Computed values

r²SCAN predicts that the Mo-Al compound MoAl<sub>3</sub> in Immm, #71 has a formation energy of -0.31 eV per atom. r2SCAN+rVV10 predicts that yttrium gallium telluride (Y<sub>3</sub>Ga<sub>2</sub>Te<sub>2</sub>) in P-6m2, #187 has a formation energy of -1.25 eV per atom. GGA-PBEsol gives magnesium palladium phosphide (Mg<sub>2</sub>Pd<sub>5</sub>P<sub>2</sub>) in P4/mmm, #123 a formation energy of -0.70 eV per atom. r²SCAN predicts that ZrTaSi in Fmmm has a formation energy of -0.71 eV per atom. r²SCAN gives lanthanum rhenium nitride (LaReN<sub>2</sub>) in P4/mmm, #123 a formation energy of -1.06 eV per atom. r²SCAN gives hafnium iron antimonide (HfFeSb) in F-43m, #216 a formation energy of -0.33 eV per atom. r2SCAN+rVV10 gives Ba<sub>3</sub>ThN<sub>2</sub>Br in R3m, #160 a formation energy of -1.19 eV per atom. r²SCAN predicts that the Ti-Pt-Be compound Ti<sub>4</sub>Pt<sub>3</sub>Be<sub>5</sub> in Amm2, #38 has a formation energy of -0.65 eV per atom. GGA-PBEsol predicts that the La-Er-Ir compound LaErIr<sub>2</sub> in P4/mmm, #123 has a formation energy of -0.64 eV per atom. r²SCAN predicts that the Zr-Al compound ZrAl<sub>3</sub> in P6<sub>3</sub>/mmc, #194 has a formation energy of -0.43 eV per atom. Experimentally, ZrAl3 (D023 tetragonal (tI16), I4/mmm) has a formation enthalpy of -206.4 kJ/mol (298 K, solution calorimetry in liquid Al). r²SCAN gives Sc4Cu2O in I4/mmm a formation energy of -0.99 eV per atom. r²SCAN gives tantalum gallium nitride (Ta<sub>4</sub>Ga<sub>2</sub>N) in P4/mmm, #123 a formation energy of -0.41 eV per atom. r²SCAN predicts that Sc<sub>2</sub>NbWC<sub>3</sub>H in R-3m, #166 has a formation energy of -0.65 eV per atom. r²SCAN predicts that yttrium protactinium carbide (Y<sub>2</sub>Pa<sub>3</sub>C<sub>7</sub>) in I4/mmm, #139 has a formation energy of -0.46 eV per atom. r²SCAN gives Ca8TeS7 in Fm-3m a formation energy of -2.35 eV per atom. r²SCAN gives hafnium phosphide (Hf<sub>3</sub>P) in Cmcm, #63 a formation energy of -0.85 eV per atom. r²SCAN gives LaY<sub>2</sub>BiTa<sub>2</sub>O<sub>12</sub> in P2/c, #13 a formation energy of -3.07 eV per atom. r²SCAN gives hafnium boride (Hf<sub>2</sub>B<sub>3</sub>) in Cmcm, #63 a formation energy of -0.96 eV per atom. r²SCAN predicts that Co2BeSi in Fm-3m has a formation energy of -0.49 eV per atom. r²SCAN predicts that titanium tungsten carbide (TiWC<sub>2</sub>) in P6<sub>3</sub>/mmc, #194 has a formation energy of -0.60 eV per atom. r²SCAN gives the Y-Mg-Ir compound YMgIr in P-62m, #189 a formation energy of -0.71 eV per atom. r²SCAN gives hexagonal perovskite barium nickelate a formation energy of -1.96 eV per atom. r²SCAN gives zirconium telluride (Zr<sub>5</sub>Te<sub>4</sub>) in I4/m, #87 a formation energy of -0.96 eV per atom. r²SCAN predicts that the Nb-W compound NbW<sub>9</sub> in P2/m, #10 has a formation energy of -0.02 eV per atom. r²SCAN gives alpha-Ta2C in P-3m1 a formation energy of -0.70 eV per atom. In experiments on Ta2C (P-3m1), the formation enthalpy is -210 kJ/mol (298.15 K). r2SCAN+rVV10 predicts that Sc4CuBi2 in P-4m2 has a formation energy of -0.45 eV per atom. r²SCAN predicts that scandium aluminum oxide (Sc<sub>3</sub>AlO) in Pm-3m, #221 has a formation energy of -1.56 eV per atom. r²SCAN predicts that tungsten ruthenium boride (W<sub>3</sub>RuB<sub>2</sub>) in Fmm2, #42 has a formation energy of -0.25 eV per atom. r²SCAN gives Mg(BF<sub>4</sub>)<sub>2</sub> in P4/nnc, #126 a formation energy of -3.24 eV per atom. r2SCAN+rVV10 gives Tl<sub>5</sub>Pb<sub>2</sub>Cd<sub>6</sub>Te<sub>5</sub>F<sub>11</sub> in P-4m2, #115 (NSP calculation) a formation energy of -1.60 eV per atom. r²SCAN predicts that titanium gallium nitride (Ti<sub>2</sub>GaN) in R-3m, #166 has a formation energy of -1.27 eV per atom. r²SCAN gives the Ni-Zn-Al compound Ni<sub>3</sub>ZnAl<sub>6</sub> in P-3m1, #164 a formation energy of -0.47 eV per atom.